According to r²SCAN, Cu$_2$Th (space group P6/mmm, no. 191) has a volume of 19.2 Å³ per atom. Experimentally, it has a volume of 19.29 Å³/atom (diffraction). According to r2SCAN + SOC, valence-band holes in tetragonal Mg$_2$O$_4$Ti (remark: The holes are so heavy that they may hop rather than move in bands, which the calculation assumes) has a Seebeck coefficient at 300 K (doping 1e+18 per cm³) of 775 μV/K, a Seebeck coefficient at 300 K (doping 1e+19 per cm³) of 576 μV/K, a Seebeck coefficient at 300 K (doping 1e+20 per cm³) of 378 μV/K and a Seebeck coefficient at 300 K (doping 1e+21 per cm³) of 183 μV/K. At the PBEsol + SOC level, C49 HfSi$_2$ (space group Cmcm, no. 63) shows a plasma energy of 3.7 eV, a root mean square Fermi speed of 0.62 ×10⁶ m/s, a states of both spins at Fermi level of 0.22 per eV per atom, an electron phonon coupling lambda of 0.23, a transport electron phonon coupling of 0.22 and a phonon energy below which half of the transport coupling lies of 26 meV. As measured, it has a plasma energy of 1.5 eV (Drude parameters from optical data collated by Nava et al.). At the r2SCAN + SOC level, conduction electrons in Cu$_2$HgSe$_4$Sn (space group Pmn2$_1$, no. 31) (remark: The undoped crystal's own electrons and holes change the coefficient by 10 μV/K or more up to 10¹⁸ per cm³ at 300 K, up to 10¹⁹ at 600 K and up to 10¹⁹ at 900 K, and the second set's often at heavier doping and lower temperature too. Those values hang on the gap, and on giving electrons and holes the same relaxation time. r2SCAN can close a real gap) shows a Seebeck coefficient at 600 K (doping 1e+18 per cm³) of -69 μV/K, a Seebeck coefficient at 600 K (doping 1e+19 per cm³) of -84 μV/K and a Seebeck coefficient at 600 K (doping 1e+20 per cm³) of -66 μV/K.